Computed values

| compound | symmetry | case | functional | remark | result | measured |
|---|---|---|---|---|---|---|
| wurtzite zinc oxide | - | (10-10) surface, d_slab = 5.6 Å | DFT-PBEsol | - | surface energy 0.9 J/m2 | - |
| VCoSi | Pnma, No. 62 | (010) surface, d_slab = 3.5 Å | DFT-PBEsol | - | work function 4.7 eV | - |
| face-centered cubic nickel | - | - | revPBE | - | volume 11 Å³/atom | volume = 10.94 Å³/atom (diffraction) |
| IrPd2NiSi2 | P3m1 | (11-20) surface, 5.9 Å film | DFT-r2SCAN | doubtful: it includes the strain energy of another functional's geometry | surface energy 1.8 J/m2 | - |
| Y₂CO | R-3m, No. 166 | (10-10) surface, d_slab = 5.0 Å | DFT-PBEsol | - | density of states within about 0.2 eV of the Fermi level 0.379 states/eV per atom | - |
| anatase-type tin dioxide | I4₁/amd, No. 141 | - | DFT (LDA) | - | elastic constant C44 40.91 GPa; Poisson's ratio (Hill average) 0.347; longitudinal speed of sound in a polycrystal 6.016 km/s; transverse speed of sound in a polycrystal 2.913 km/s; elastic Debye temperature 411.6 K | SnO2 (P42/mnm): Poisson's ratio = 0.29 (298 K), transverse speed of sound = 3.809 km/s (single crystal, Voigt-Reuss-Hill average of ultrasonic elastic constants); SnO2 (rutile, P42/mnm): longitudinal speed of sound = 6.91 km/s (polycrystal), Debye temperature = 554.8 K (298 K, from elastic constants, Hill average of measured single-crystal constants) |
| MoP | P-6m2 | (11-20) surface, 11.2 Å film | DFT-PBE | - | density of states within about 0.2 eV of the Fermi level 0.726 states/eV per atom | - |
| sodium selenate (Na₂SeO₄) | Fddd, No. 70 | (010) surface, d_slab = 5.2 Å | DFT-r2SCAN | - | computed smallest direct gap 4.576 eV | - |
| LiAgF₄ | P2₁/c, No. 14 | (001) surface, d_slab = 8.1 Å | PET-MAD-S 1.6 (machine-learned potential) | - | surface energy 0.3 J/m2 | - |
| ordered Ga₀.₆₂₅Al₀.₃₇₅Se | P3m1, No. 156 | cadmium on the aluminum site (site 2 of 3), 1 out of 12 | r2SCAN+rVV10 | - | net spin moment of the cell 0.975 μB; largest spin moment on one atom 0.058 μB | - |
| WC-type niobium nitride | P-6m2, No. 187 | (11-20) surface, d_slab = 7.4 Å | DFT-PBE | - | mean distance to the nearest neighbour 2.148 Å; distance between the film's outermost nuclei 5.730 Å; shortest distance between two atoms 2.056 Å | - |
| baddeleyite-type TiO2 | P21/c | (001) surface, 10.0 Å film | DFT-r2SCAN | - | surface energy 1.0 J/m2 | TiO2 (rutile, P42/mnm): mean surface energy = 2.2 J/m² (calorimetry) |
| CoAlO₃ | R-3, No. 148 | (0001) surface, d_slab = 8.6 Å | PET-OMAD-S (machine-learned potential) | - | surface energy 1.6 J/m2 | - |
| ScCu₃In₂O₆ | P-3m1, No. 164 | cobalt on the copper site (site 2 of 2), 1 out of 9 | DFT-PBEsol | doubtful: the moment doesn't fit the electron count, so bands are partly filled on this k-mesh | computed gap between filled and empty levels 0.000 eV | - |
| TiNb5C3N3 | Cm | - | DFT-PBE | - | formation energy -0.9 eV/atom | - |
| LaAl2 | I41/amd | - | DFT-PBE | - | volume 23 Å³/atom | - |